Calculated properties

Formula, Space group, System, Functional, Result, experimental value
rocksalt NbC, Fm-3m, "(001) face, 8.9 Å thick film", LDA, average nearest-neighbor distance 2.123 Å; film thickness (nucleus to nucleus) 6.705 Å; shortest interatomic distance d_min 2.031 Å, -
monoclinic NbSeSBr2, C2/m, "antimony-on-sulfur substitution (Sb_S), substitution level 1/6", HSE06@PBE, calculated E_gap (HOMO-LUMO) 0.942 eV; net μ_spin per cell 1 Bohr magnetons; maximum local spin moment 0.306 Bohr magnetons, -
Mo2AlC MAX phase, -, "neutral interstitial nitrogen (N_i), 32 atoms per supercell", WC, DOS within ~0.4 eV of E_F 0.542 states/eV per atom, -
hexagonal MoSSe, P63mc, -, LDA, calculated widest band gap in the vicinity of the Fermi level 0.618 eV; calculated E_gap (HOMO-LUMO) 0.618 eV, "MoSSe (P3m1): optical gap 1.68 eV (film, 1 layer, photoluminescence)"